Crystal & Symmetry & Case & Functional & Volume [Å³ per atom] & measured \\
\hline
Hf$_{2}$CN & R-3m & -0.75% [0001] uniaxial strain & PBEsol & 11.8 & - \\
MgZnSe$_{2}$ & R3m & - & MACE-MPA-0 (machine-learned potential) & 25.5 & - \\
Hf$_{2}$Ti$_{3}$N$_{5}$ & R-3m & +0.8% [0001] uniaxial strain & PET-OMat-S (machine-learned potential) & 10.5 & - \\
CsBe$_{2}$BO$_{3}$F$_{2}$ & R32 & - & SevenNet-l3i5 (machine-learned potential) & 14.2 & volume = 13.58 Å³/atom (293 K, diffraction) \\
PdNi & R-3m & under biaxial strain of +1.5% in the (0001) plane & PBE & 13.6 & - \\
zinc-blende ZnS & F-43m & +1% [111] uniaxial strain & PET-MAD-S 1.6 (machine-learned potential) & 19.7 & unstrained ZnS (F-43m): volume = 19.78 Å³/atom (diffraction) \\
VSi$_{4}$C$_{4}$Sn & P3m1 & - & PET-OMat-S (machine-learned potential) & 13.0 & - \\
InGaNAs & Pmm2 & - & PBEsol & 18.6 & - \\
Ir$_{4}$CoCu$_{4}$Al$_{7}$ & Cmm2 & under biaxial strain of -0.75% in the (100) plane & LDA & 12.7 & - \\
AuScHg2 & Fm-3m & - & PET-MAD-S 1.6 (machine-learned potential) & 19.9 & - \\
NaSn$_{2}$As$_{2}$ & R-3m & under biaxial strain of +1.5% in the (0001) plane & r2SCAN & 26.4 & unstrained NaSn2As2 (R-3m): volume = 25.55 Å³/atom (diffraction) \\
willemite-II Si3N4 & I-43d & - & SCAN & 9.5 & Si3N4 (P63/m): volume = 10.40 Å³/atom (295 K, diffraction) \\
trigonal selenium & - & - & r2SCAN & 29.1 & volume = 26.10 Å³/atom (diffraction) \\
epsilon-FeSi & P213 & +1% biaxial strain in the (111) plane & r2SCAN+rVV10 & 10.8 & - \\
GeSi$_{5}$ & P3m1 & +1% [0001] uniaxial strain & GFN1-xTB (tight binding) & 22.5 & - \\
NaLiFe$_{4}$O$_{6}$ & P-3m1 & - & PBE & 10.1 & - \\
hafnium mononitride & P6$_{3}$/mmc & under biaxial strain of +0.5% in the (0001) plane & PET-OMat-S (machine-learned potential) & 11.8 & unstrained HfN (Fm-3m): volume = 11.53 Å³/atom (diffraction) \\
sodium & Im-3m & - & PET-OMat-S (machine-learned potential) & 36.9 & volume = 39.49 Å³/atom (293 K, diffraction) \\
Cr$_{3}$NiSb$_{4}$ & P-3m1 & - & r2SCAN & 20.3 & - \\
RuTaO$_{4}$ & P2$_{1}$/c & - & SevenNet-0 (machine-learned potential) & 10.5 & - \\
sodium yttrium bromide & Fm-3m & - & PET-MAD-S 1.6 (machine-learned potential) & 34.5 & - \\
LiH$_{2}$N & Fddd & - & PBE+D3(BJ) & 7.4 & LiH2N (I-4): volume = 8.13 Å³/atom (diffraction) \\
ZrTaNb2N4 & Pmm2 & -2% biaxial strain in the (001) plane & r2SCAN & 10.7 & - \\
RuCo$_{11}$ & Pmm2 & - & PBE & 11.2 & - \\
GeSe & P63/mmc & - & rev-vdW-DF2 & 22.9 & GeSe (Pnma): volume = 22.91 Å³/atom (diffraction) \\
RuPt & P4/mmm & under biaxial strain of -0.8% in the (001) plane & r2SCAN & 14.3 & - \\
Co & Fm-3m & - & WC & 10.4 & volume = 11.17 Å³/atom (diffraction) \\
ScFeGe & P-62m & - & PBE & 16.0 & - \\
AuAs$_{3}$ & P4/mmm & - & PET-OMat-S (machine-learned potential) & 20.3 & - \\
Mo$_{2}$SSe$_{3}$ & P-3m1 & P-3m1 ordering, 5% unlike pairs & PBE+D3(BJ) & 19.1 & - \\
CuAl5 & Pmmn & at 4.5 GPa & r2SCAN & 14.5 & - \\
spinel MgGa2O4 & Fd-3m & at 6 GPa & CHGNet 0.3.0 (machine-learned potential) & 10.4 & - \\